Computed values

Task: estimate the HSE result for Nb8Fe in Fmmm (at 2 GPa).
Answer: calculated electronic band gap 0.00 eV

Q: What does r²SCAN give for monoclinic Pt2Ta3ZrGe4 in No. 8?
A: The calculated electronic band gap is 0.00 eV.

Q: What does GGA-PBEsol give for rhombohedral Ru2Sb3 in No. 167?
A: The calculated electronic band gap is 0.00 eV.

Task: estimate the HSE result for tetragonal In2SbAl2P5 in No. 119 (on the lattice of In2GaAl2P5).
Answer: calculated electronic band gap 0.00 eV

Task: estimate the HSE12 result for CsLiTlBi in R3m.
Answer: calculated electronic band gap 0.77 eV

Task: estimate the rev-vdW-DF2 result for orthorhombic ScSiSe3 in No. 36.
Answer: calculated electronic band gap 0.00 eV

Experimentally, unstrained VO2 (P21/c) has a band gap of 0.6 eV.
Task: estimate the DFT-LDA result for VO2(R) (-2.25% uniaxial strain along [110]).
Answer: calculated electronic band gap 0.00 eV

Q: What does HSE03 give for orthorhombic Al12W2NbTi in No. 47 (+0.5% uniaxial strain along [100])?
A: The calculated electronic band gap is 0.00 eV.

Q: What does HSE give for rhombohedral Ga2Y2Sc3N7 in No. 160?
A: The calculated electronic band gap is 1.38 eV.

Measurements on BP (F-43m) find a band gap of 2.0 eV (300 K).
Task: estimate the HSE06@PBE result for zinc-blende BP.
Answer: calculated electronic band gap 1.97 eV

Task: estimate the HISS result for MgZrZn in P4/nmm (on the lattice of MgZrAg).
Answer: calculated electronic band gap 0.00 eV

Task: estimate the GGA-PBEsol result for rhombohedral In7PBi4Sb2 in No. 160.
Answer: calculated electronic band gap 0.00 eV